Simulation summary

Compound & Symmetry & System & measured & Method & Remark & Result \\
\hline
Al$_{2}$CuMn & I4/mmm, #139 & u: 5.9, double counting: fixed, bands: r2scan, kelvin: 600 & - & r²SCAN+DMFT at 600 K with U = 5.9 eV and a fixed double counting & - & magnetic-ion share of the DMFT DOS at the gap edge where that share is smaller (0 if gapless or if a wide band sets the gap) 0.00 % \\
ordered ZnTe$_{0.2}$Se$_{0.8}$ & I$\bar{4}$m2, #119 & - & - & hybrid DFT (HSE06) & - & volume 24 Å^3/atom \\
SSn$_{3}$Te$_{2}$ & P$\bar{3}$m1, #164 & - & - & the RPA on the bulk modulus (on r²SCAN's orbitals) & - & RPA bulk modulus 50 GPa \\
In$_{2}$SiTe & I$\bar{4}$2d, #122 & - & - & hybrid DFT (HSE06) & - & theoretical band gap 1.0 eV \\
rock salt yttrium arsenide & Fm$\bar{3}$m, #225 & - & density 5.59 g/cm³ (cubic), cohesive energy 1043 kJ/mol (heats of formation) & r²SCAN+rVV10 & - & density ρ 5.56 g/cm³; ΔE vs. competing phases -294 meV/atom; cohesive energy E$_{c}$ 5.54 eV atom⁻¹; density of states at the Fermi level 0.08 per eV per atom \\
antimony pentoxide (Sb$_{2}$O$_{5}$) & C2/c, #15 & - & - & diffusion Monte Carlo on cohesion (with LDA's fixed nodes, against r²SCAN) & - & DMC correction to the cohesive energy 0.13 eV atom⁻¹ \\
sulfur (S) & P3$_{2}$21, #154 & - & S (Fddd): volume 25.76 Å³/atom (298 K, diffraction) & r²SCAN+rVV10 & - & volume 24 Å^3/atom \\
F$_{6}$Mg$_{2}$Mn & P$\bar{3}$1m, #162 & (10$\bar{1}$1) surface & - & r²SCAN+U & - & IP 7.0 eV \\
FeIn$_{2}$Mn & P4/mmm, #123 & - & - & PBEsol+DMFT at 600 K with a fixed double counting, paramagnetic & - & gap in the paramagnetic DMFT spectral function 0.0 eV; largest instantaneous local magnetic moment along one axis from DMFT 3.57 Bohr magnetons; DMFT long-time local moment along one axis in the paramagnetic state, maximum over sites 3.41 Bohr magnetons \\
BLiO$_{4}$Si & I$\bar{4}$, #82 & - & - & r²SCAN+rVV10 & - & density ρ 2.80 g/cm³; ΔE vs. competing phases -11 meV/atom; cohesive energy E$_{c}$ 6.26 eV atom⁻¹ \\
KEr$_2$CuSe$_4$ & Cmcm & - & - & DFT (r2SCAN) & - & bulk modulus K 51 GPa \\
KNa$_{3}$O$_{5}$W & C2/m, #12 & - & - & DFT (r2SCAN) & - & net spin moment 0.0 μB per atom \\
Ni$_{2}$RhY$_{6}$ & Immm, #71 & (101) surface, treated as non-magnetic & - & DFT (r2SCAN) & - & workfunction 3.3 eV \\
B$_{12}$BeC$_{2}$ & R$\bar{3}$m, #166 & - & - & DFT (r2SCAN) & - & net spin moment 0.0 μB per atom \\
Ti7Ni3 & P63mc & - & Ti7Ni3 (amorphous): density 5.54 g/cm³ & DFT (r2SCAN) & - & density ρ 5.46 g/cm³; ΔE vs. competing phases 60 meV/atom; cohesive energy E$_{c}$ 4.87 eV atom⁻¹; density of states at the Fermi level 1.09 per eV per atom \\
BaLaO$_{6}$RuZn & P1, #1 & - & - & DFT (r2SCAN) & - & net spin moment 0.0 μB per atom \\
Ag$_{3}$F$_{14}$Hf$_{2}$ & P$\bar{1}$, #2 & - & - & DFT (r2SCAN) & - & formation energy from the elements -2.8 eV atom⁻¹ \\
LaPtY$_{2}$ & Pnma, #62 & - & - & DFT (r2SCAN) & - & highest magnetic moment on any atom 0.08 Bohr magnetons; μ_0M_s 0.08 T; magnitude of the spin polarisation P at the Fermi energy 26 % \\
Li2B12H12 & Fm-3 & (210) surface & - & DFT (r2SCAN) & perhaps lowered by a distortion & γ$_{surf}$ 0.1 J/m² \\
Bi6TeO12 & R-3 & - & - & DFT (r2SCAN) & - & theoretical direct band gap 3.08 eV \\
CdGeO3 ilmenite & R-3 & - & - & hybrid DFT (HSE06) & - & theoretical direct band gap 3.52 eV \\
Cs$_{2}$H$_{2}$O$_{4}$Si & P$\bar{1}$, #2 & - & - & DFT (r2SCAN) & - & density ρ 3.92 g/cm³; ΔE vs. competing phases 47 meV/atom; cohesive energy E$_{c}$ 4.46 eV atom⁻¹ \\
Cu2HgSnTe2S2 & C2 & - & - & hybrid DFT (HSE06) & - & theoretical band gap 0.6 eV \\
Mn3Fe5 & Cmmm & - & - & r²SCAN+DMFT at 600 K with a fixed double counting & - & magnetic-ion share of the DMFT DOS at the gap edge where that share is smaller (0 if gapless or if a wide band sets the gap) 0.00 % \\